Simulation summary

When Al3Te4 in Fd-3m, no. 227 is calculated with DFT (PBE), the frequency of the lowest Γ-point optical mode (negative values denote imaginary frequencies) is 57.79 cm-1. We ran PBE+D3(BJ) on WMoSe4 in P-6m2 and found that its mean atomic volume is 19.8 Å³ per atom. We ran PET-OMat-S (machine-learned potential) on PbHfO2S in P4/mmm, no. 123 (at a pressure of 6 GPa) (remark: without LO-TO splitting) and found that its top zone-centre optical mode is 523 cm-1. When ordered Bi2Se0.5S0.5 in P-3m1, no. 164 is calculated with PBE+D3, the average DOS within approximately ±0.4 eV of the Fermi level is 0.414 states/eV per atom. We ran SCAN on Ti3O5 in C2/m, no. 12 (+1% (100) biaxial strain) and found that its average DOS within approximately ±0.4 eV of the Fermi level is 0.397 states/eV per atom. We ran DFT (PBE) on KLiH2Te2 in Pm and found that its conduction-band effective mass is 0.54 mₑ. Measurements on unstrained SiC (8-layer polytype, P63mc) find a band gap of 2.8 eV (optical). We ran HSE06@PBE on 8H-SiC (+2% (0001) biaxial strain) and found that its calculated bandgap is 2.60 eV. We ran vdW-DF-cx on MgZn2O3 in Imm2, no. 44 (at a pressure of 5 GPa) and found that its hole effective mass (harmonic mean over directions) is 0.689 mₑ. When Ba2ScTaO6 in P4/mmm, no. 123 is calculated with DFT-LDA, the unit-cell parameter a is 4.063 angstrom, the lattice parameter c is 8.230 angstrom, the D_calc is 7.291 g/cm³ and the average distance from each atom to its closest neighbor is 2.153 angstrom. When LiMnPO4 in Pnma (+1.2% biaxial strain in the (001) plane) is calculated with DFT (PBE), the largest P–ligand distance in the first coordination shell is 1.574 angstrom and the out-of-plane strain normal to (001) is -0.675 %. When InGaPAs in P3m1, no. 156 is calculated with DFT-LDA, the formation enthalpy is -0.27 eV per atom. We ran MACE-MPA-0 (machine-learned potential) on ScGa3O6 in P-3m1, no. 164 and found that its formation enthalpy is -2.38 eV per atom. We ran PBE0@PBE on ordered Ga0.5Al0.5N in P3m1, no. 156 and found that its calculated bandgap is 4.73 eV. We ran Tersoff (force field) on Ge2Si in Pmn21 (-3% uniaxial strain along [001]) and found that its strain energy is 6.779 meV per atom and its uniaxial stress (tension positive) is -3.263 GPa. When TiC in Fm-3m, no. 225 (cell parameters taken from ZrC) is calculated with DFT (PBE), the average DOS within approximately ±0.2 eV of the Fermi level is 0.187 states/eV per atom and the Fermi velocity averaged over the Fermi surface is 5.111 10⁵ m/s. When ordered CoGe0.25Si0.75 in R3, no. 146 ([0001] axis strained by +1.5%, remaining dimensions unchanged) is calculated with MACE-MPA-0 (machine-learned potential), the strain energy is 2.957 meV per atom and the uniaxial stress (tension positive) is 5.536 GPa. We ran Stillinger-Weber (force field) on Zn3S2Se in I-4m2, no. 119 and found that its mean atomic volume is 20.9 Å³ per atom. We ran DFT (r2SCAN) on MnPdCo2 in P4mm and found that its magnetic moment per atom is 1.89 Bohr magnetons per atom. We ran DFT-LDA on VCoSi in F-43m and found that its hole effective mass (harmonic mean over directions) is 0.644 mₑ, its Hill-averaged shear modulus G_H is 113.5 GPa, its Young's modulus E in the Hill approximation is 290.3 GPa, its C11 is 370.5 GPa and its C12 is 143.0 GPa. We ran HSE06@PBE on RbBr2Cl in P4/mmm, no. 123 (cell parameters taken from CsBr2Cl) (remark: doubtful: the step to a band edge, which was taken from another method's bands, may not hold here) and found that its calculated direct band gap is 2.924 eV. When Pt2Re2S7Se in P3m1, no. 156 is calculated with PBE+D3(BJ), the D_calc is 8.201 g/cm³, the average distance from each atom to its closest neighbor is 2.422 angstrom, the unit-cell parameter a is 3.296 angstrom, the lattice parameter c is 22.95 angstrom and the mean bond length between the Pt site and its 6 nearest neighbours is 2.423 angstrom. When KMoIn2F6 in Fm-3m, no. 225 is calculated with DFT (r2SCAN), the mean atomic volume is 18.5 Å³ per atom. We ran SCAN on Mg6CdZnSe8 in C2/m, no. 12 and found that its conduction-band effective mass is 0.24 mₑ. When Sc2TiBiO6 in R3, no. 146 (+2.4% (11-20) biaxial strain) is calculated with DFT (PBE), the magnetic moment per atom is 0.10 Bohr magnetons per atom. We ran hybrid DFT (HSE06) on cubic perovskite PbVO3 (remark: doubtful) and found that its magnetic moment per atom is 0.20 Bohr magnetons per atom. We ran rev-vdW-DF2 on W2Mo2GeSi7 in P4mm, no. 99 and found that its average DOS within approximately ±0.4 eV of the Fermi level is 0.144 states/eV per atom. When KNaP2O6 in R3 is calculated with DFT (PBE), the mean atomic volume is 11.5 Å³ per atom. When TaSbS5 in Cmcm, no. 63 is calculated with DFT (PBE), the average DOS within approximately ±0.4 eV of the Fermi level is 0.622 states/eV per atom. When YIn4N5 in Immm is calculated with DFT-LDA (remark: doubtful: it includes the strain energy of another functional's geometry), the formation enthalpy is -0.39 eV per atom. We ran DFT-LDA on Ta2Mo4CN5 in P3m1, no. 156 (+2% (0001) biaxial strain) and found that its average DOS within approximately ±0.4 eV of the Fermi level is 0.408 states/eV per atom. When chalcopyrite NaPN2 in I-42d, no. 122 is calculated with GLLB-SC, the conduction-band effective mass is 0.91 mₑ. We ran LDA+SOC on NiSe in P42/mmc and found that its Fermi velocity averaged over the Fermi surface is 1.911 10⁵ m/s.